rock-salt HfC (Fm-3m) by vdW-DF-cx -> V/N 12.4 Å^3/atom
AlB5N4P2 (No. 156) by GFN1-xTB (tight binding) -> V/N 10.7 Å^3/atom
ScAlN2 (No. 166) by SevenNet-0 (machine-learned potential) -> V/N 10.0 Å^3/atom
In3Al2NSb4 (R3m) by PBE -> V/N 30.2 Å^3/atom
Tl3GeF7 (No. 127), biaxially strained by +1.6% in the (001) plane by PBEsol -> V/N 17.2 Å^3/atom
Ga3Al2P5 (No. 160) by GFN1-xTB (tight binding) -> V/N 22.0 Å^3/atom
KSrCO3F (P-6m2), -0.75% uniaxial strain along [0001] by r²SCAN -> V/N 16.0 Å^3/atom [observed: unstrained KSrCO3F (P-6m2): volume 16.07 Å³/atom (293 K, diffraction)]
CaCu2GeSe4 (I-4) by PBEsol -> V/N 24.0 Å^3/atom
GaP (No. 187) by rev-vdW-DF2 -> V/N 23.3 Å^3/atom [observed: GaP (F-43m): volume 20.24 Å³/atom (diffraction)]
TiWRh3Co3 (No. 115) by PBE -> V/N 13.0 Å^3/atom
Li6MgCl8 (No. 225), biaxially strained by -1.5% in the (110) plane by LDA -> V/N 16.3 Å^3/atom
Ga5AlAs6 (No. 8) by GFN1-xTB (tight binding) -> V/N 23.7 Å^3/atom